Computed values

PET-OMat-S+D3(BJ) (machine-learned potential) run on ordered In₀.₇₅Ga₀.₂₅N (I4̄2m) finished: mean atomic volume = 14.6 Å^3/atom
SevenNet-0+D3(BJ) (machine-learned potential) run on ordered Mg₀.₂₅Zn₀.₇₅O (Cm) finished: mean atomic volume = 12.1 Å^3/atom
SevenNet-l3i5 (machine-learned potential) run on NbSi3C4 (R3m) finished: mean atomic volume = 11.4 Å^3/atom
HISS run on Nb₃TiSi₂Sn₂ (P3m1) finished: mean atomic volume = 18.5 Å^3/atom
PBEsol run on Mg2ZnP2 (Ibam) finished: mean atomic volume = 17.8 Å^3/atom
PBEsol run on Fe₄Co₄PtNi (Amm2) finished: mean atomic volume = 11.2 Å^3/atom
HSE06 run on CsRbCu₂F₆ (I422), at 4 GPa finished: mean atomic volume = 14.6 Å^3/atom
r²SCAN run on LuSe₂ (C2/m) finished: mean atomic volume = 26.9 Å^3/atom
PBEsol run on K₂TiBr₄I₂ (C2/m) finished: mean atomic volume = 33.2 Å^3/atom
GFN1-xTB (tight binding) run on Al2PAs (Pmn21), +1.2% uniaxial strain along [010] finished: mean atomic volume = 21.6 Å^3/atom
r²SCAN run on Ti₂TaMoC₃ (P1̄) finished: mean atomic volume = 11.8 Å^3/atom
PBEsol run on Zr₂NiSi (Amm2) finished: mean atomic volume = 17.0 Å^3/atom
GFN1-xTB (tight binding) run on ordered Ge₀.₇₅Si₀.₂₅ (Pmma) finished: mean atomic volume = 23.7 Å^3/atom
HSE06+D3(BJ) run on TaPt₃Se₈ (C2/m) finished: mean atomic volume = 20.3 Å^3/atom
SevenNet-0+D3(BJ) (machine-learned potential) run on C₆H₁₈N₈O₆S₂ (P1̄), -2.4% biaxial strain in the (001) plane finished: mean atomic volume = 8.9 Å^3/atom [experiment: unstrained C6H18N8O6S2 (P-1): volume 9.19 Å³/atom (100 K, diffraction)]
PET-MAD-S 1.6 (machine-learned potential) run on Na₂AgTlF₆ (R3), -1% biaxial strain in the (11-20) plane finished: mean atomic volume = 14.7 Å^3/atom
LDA run on bromoform (CHBr3) (P63), at 2 GPa finished: mean atomic volume = 18.3 Å^3/atom
HSE06 run on ordered PbS₀.₂Se₀.₈ (C2/m), -1% biaxial strain in the (001) plane finished: mean atomic volume = 28.4 Å^3/atom
r²SCAN run on ZnScAlTe₄ (I4̄) finished: mean atomic volume = 33.7 Å^3/atom
Stillinger-Weber (force field) run on 15R-ZnS, +3% biaxial strain in the (0001) plane finished: mean atomic volume = 20.3 Å^3/atom [experiment: unstrained ZnS (15-layer polytype, R3m): volume 19.85 Å³/atom (diffraction)]
r²SCAN run on ScV₂B₆ (P6/mmm), P6/mmm order with 50% unlike pairs finished: mean atomic volume = 8.4 Å^3/atom
r²SCAN run on V₇Ru (I4/mmm), -1.5% uniaxial strain along [001] finished: mean atomic volume = 13.1 Å^3/atom
PBEsol run on Pd₂BiTe (P6̄m2), +2.4% uniaxial strain along [1-100] finished: mean atomic volume = 21.7 Å^3/atom
PBEsol run on Sc₃CoAl₃Ge₂ (P6̄2m) finished: mean atomic volume = 16.5 Å^3/atom
SevenNet-l3i5 (machine-learned potential) run on Pb₂Zr₃O₈ (C2/m) finished: mean atomic volume = 16.5 Å^3/atom
SevenNet-l3i5 (machine-learned potential) run on Na₂TaBr₆ (Fm3̄m) finished: mean atomic volume = 31.7 Å^3/atom
PET-OMat-S (machine-learned potential) run on Ga6AlInAs7Sb (Cm), -1% uniaxial strain along [001] finished: mean atomic volume = 25.1 Å^3/atom
r²SCAN run on InPbBi (Pnma) finished: mean atomic volume = 30.4 Å^3/atom
PBEsol run on ordered Hf₀.₅Ti₀.₅O₂ (P4̄2₁m), +0.5% biaxial strain in the (001) plane finished: mean atomic volume = 11.4 Å^3/atom
r²SCAN run on MgIrLi₂ (I4/mmm) finished: mean atomic volume = 14.6 Å^3/atom
TPSSh run on alpha-AgGaO₂ finished: mean atomic volume = 12.1 Å^3/atom [experiment: AgGaO2 (Pna21): volume 13.59 Å³/atom (293 K, diffraction)]
BEEF-vdW run on Ni₄CuAgIn₆ (P2/m) finished: mean atomic volume = 19.3 Å^3/atom